Computed values

Ba2PbHf2O7 (P4/nmm); HSE06 hybrid DFT; calculated Eg: 3.75 eV
MoB2 (R-3m); r2SCAN meta-GGA; bulk modulus: 295 GPa; vs measured: MoB2 (P6/mmm): bulk modulus = 317 GPa (powder, synchrotron XRD in a diamond anvil cell to 32.1 GPa)
MoGa2 (Cmcm); r2SCAN+rVV10; shear modulus: 110 GPa; modulus of elasticity in tension: 271 GPa
GeO (P2_12_12_1); r2SCAN meta-GGA; cell volume per atom: 15.4 Å³/atom
NaBa2Sr2SiS4 (P2); r2SCAN meta-GGA; cell volume per atom: 29.6 Å³/atom
VO(AsO4) (P4/n); a fit to the RPA's screening (on r2SCAN's bands); inverse screening length: 1.37 Å⁻¹
La2Mo2O7 (Pnnm); r2SCAN+U; shear modulus: 68 GPa; modulus of elasticity in tension: 174 GPa
ordered Pb13Te0.5Se13.5 (I4/mmm); r2SCAN meta-GGA; shear modulus: 25 GPa; modulus of elasticity in tension: 65 GPa
TiTaC (I4_1md); a learned potential; energy difference E(lowest other structure found) − E(crystal) with both relaxed by an ML potential instead of DFT: -94 meV atom⁻¹
SrSn2N2 (R-3m); r2SCAN+rVV10; cell volume per atom: 19.4 Å³/atom
RbBaZnIO6 (F-43m); r2SCAN meta-GGA; cell volume per atom: 13.3 Å³/atom
Be2Zn3Al5As5Te5 (P2221); HSE06 hybrid DFT; calculated smallest valence-to-conduction band separation at the same k-point: 2.19 eV; calculated SOC-corrected band gap: 2.01 eV